Computed values

rhombohedral LaIn(BO₃)₂ (space group R-3) was studied in HSE06, where its calculated band gap Eg equals 5.84 eV. Within HSE06, Ni2In-type calcium fluoride is found to have a calculated band gap Eg of 8.32 eV. Measurements on CaF2 (fluorite, Fm-3m) find a band gap of 12.0 eV. rhombohedral scandium borate (space group R32) was studied in HSE06, where its calculated band gap Eg equals 6.44 eV. tetragonal platinum diiodide (space group I4/mmm) was studied in HSE06, where its calculated band gap Eg equals 0.00 eV. Within DD-RSH-CAM, AlBO3 (space group Cc) is found to have a calculated band gap Eg of 10.14 eV. orthorhombic SrCd₃O₄ (space group Cmmm) was studied in HSE06, where its calculated band gap Eg equals 1.43 eV. 2H-tin(IV) sulfide was studied in HSE06+D3, where its calculated band gap Eg equals 2.19 eV. As measured, it has a band gap of 2.1 eV (berndtite). Within r2SCAN, CdZnSi2As4 (space group I-42m) is found to have a calculated band gap Eg of 0.18 eV. Within HSE06+D3, beta-gallium(II) selenide (space group P6₃/mmc) is found to have a calculated band gap Eg of 1.66 eV. When it is measured, the band gap is 2.0 eV. Within r2SCAN+U, monoclinic Pt₂VO₆ (space group C2/m) is found to have a calculated band gap Eg of 0.70 eV. orthorhombic CaTa₂O₄ (space group Cmm2) was studied in HSE06, where its calculated band gap Eg equals 2.12 eV. Within HSE06, orthorhombic TlAlO₂ (space group Ima2) is found to have a calculated band gap Eg of 3.61 eV. rhombohedral Fe₃NiPbSb₁₂ (space group R-3) (non-spin-polarized) was studied in r2SCAN, where its calculated band gap Eg equals 0.00 eV. tetragonal La₂NdGa₃Al₂O₁₂ (space group I4₁/acd) was studied in HSE06 (remark: 4f levels left out), where its calculated band gap Eg equals 5.09 eV. Within HSE06, orthorhombic IrGeAs (space group Pmn2₁) is found to have a calculated band gap Eg of 0.34 eV. Within HSE06, Mg2Be4CO4 (space group I4/mmm) is found to have a calculated band gap Eg of 3.37 eV. Within HSE06, hexagonal tungsten dioxide (space group P6₃/mmc) is found to have a calculated band gap Eg of 1.68 eV. Within HSE06, monoclinic SnB₂O₅ (space group P2₁/c) is found to have a calculated band gap Eg of 3.80 eV. Within PBE0, rhombohedral NaScTi₂O₆ (space group R3) is found to have a calculated band gap Eg of 5.98 eV. Within r2SCAN, Sc6SbO12 (space group R-3) is found to have a calculated band gap Eg of 0.00 eV. Lu2BeO4 (space group Pnma) was studied in DD-RSH-CAM with spin-orbit coupling, where its calculated band gap Eg equals 7.28 eV. Within HSE06, monoclinic Al₄Ge₃O₁₂ (space group C2/m) is found to have a calculated band gap Eg of 4.89 eV. Li3Rh (space group P63/mmc) was studied in r2SCAN, where its calculated band gap Eg equals 0.00 eV. Within G0W0 with spin-orbit coupling, rhombohedral thallous iodate (space group R3m) is found to have a calculated band gap Eg of 4.16 eV.